DFT results

crystal & space group & case & method & remark & result & observed \\
\hline
AsIn2N & R3m & uniaxially strained by -1% along [0001] & r2SCAN & - & mean transverse strain 0.311 % & - \\
ordered Ga0.8Al0.2N & I-4m2 & +0.75% equibiaxial strain in (100) & SevenNet-l3i5 (machine-learned potential) & - & volume 11.6 Å³ per atom & - \\
GeN2OSi & Cc & +1.5% equibiaxial strain in (010) & PBEsol & doubtful & hole mass (harmonic mean over directions) 4.029 m_e; energy relative to the unstrained cell 4.526 meV/atom & - \\
ordered GaP0.25As0.5Sb0.25 & Cm & - & GFN1-xTB (tight binding) & - & bulk modulus 59 GPa & - \\
ordered Ga0.2Al0.8P0.2As0.8 & R3m & +1% equibiaxial strain in (0001) & r2SCAN & - & static permittivity 10.8 & - \\
Cl4Sn & P2/c & - & vdW-DF-cx & - & calculated smallest direct gap 1.960 eV & - \\
Al2CoTa & Fmmm & uniaxially strained by +1.6% along [010] & LDA & - & density of states within about 0.4 eV of the Fermi level 0.999 states/eV per atom; largest spin moment on one atom 0.664 μB & - \\
cuprite Cu2O & - & - & MS2 & - & volume 12.8 Å³ per atom & volume 12.96 Å³/atom (diffraction) \\
ordered In0.5Ga0.5P0.5As0.5 & C2 & ordered variant in C2 & r2SCAN & doubtful: it includes the strain energy of another functional's geometry & energy of formation -0.40 eV per atom & - \\
GeNi2 & P63/mmc & uniaxial strain ∥ [0001]: +3%, transverse dimensions constant & r2SCAN & - & calculated band gap 0.00 eV & - \\
C2InNb & P63mc & -1.5% equibiaxial strain in (0001) & GLLB-SC & - & hole mass (harmonic mean over directions) 0.857 m_e & - \\
Heusler FeCo2In & Fm-3m & at 3 GPa & PBE & - & calculated band gap 0.00 eV & - \\